UTe7O24 (space group R-3, no. 148) | DFT (r2SCAN) | G 96 GPa | E 216 GPa
PtS2 (space group P63mc, no. 186) | G₀W₀@r2SCAN, with spin-orbit coupling where it matters, averaged at 300 K, over all directions | average electron effective mass m_e* from G0W0 0.39 m_0
rhombohedral SnTe | hybrid DFT (HSE06) | calculated minimum direct band gap 0.49 eV | calculated electronic band gap E_g with SOC included 0.36 eV [experimental value: SnTe (Fm-3m): band gap 0.2 eV, band gap 0.3 eV (0 K)]
BeB2O4 (space group Pna21, no. 33) | DD-r2SCANH | calculated band gap 12.57 eV
BaCaTaN3 (space group C2/c) | DFT (r2SCAN) | net magnetic moment μ 0.00 μB/atom
BiOCl (space group P4/ncc, no. 130), scheme: MBD-FI, parts: layers | HSE06 without dispersion (on r2SCAN+rVV10's structures) | HSE06 interlayer binding energy without van der Waals correction -2.5 meV Å⁻²
ilmenite NiTiO3 (space group R-3, no. 148) | r2SCAN+U (remark: without scattering by spins) | κ_L along a at 300 K (BTE, r2SCAN+U) 12.01 W/m-K | lattice thermal conductivity along the b axis at 300 K (BTE, r2SCAN+U) 12.01 W/m-K | c-axis lattice thermal conductivity at 300 K from the Boltzmann transport equation with r2SCAN+U 12.59 W/m-K | largest eigenvalue of κ_lat (r2SCAN+U, phonon BTE, T = 300 K) 12.59 W/m-K | orientation-averaged κ_ph at 300 K with all elements monoisotopic (Boltzmann transport, r2SCAN with a Hubbard U correction) 12.32 W/m-K
LiHf3N4 (space group Pm-3m, no. 221) | DFT (r2SCAN) | G 194 GPa | E 464 GPa
Ta2AgB3 (space group P-3m1, no. 164) | r2SCAN+rVV10 | net magnetic moment μ 0.00 μB/atom
KZnGaAl2P4 (space group P3m1) | DFT (PBEsol) | bulk modulus K 59 GPa
CoB (space group F-43m, no. 216) | r2SCAN+rVV10 | mean atomic volume 10.2 Å3/atom [experimental value: CoB (Pnma): volume 7.86 Å³/atom (diffraction)]
Na2HgSnS4 (space group I-4, no. 82) | DFT (r2SCAN) | G 8 GPa | E 23 GPa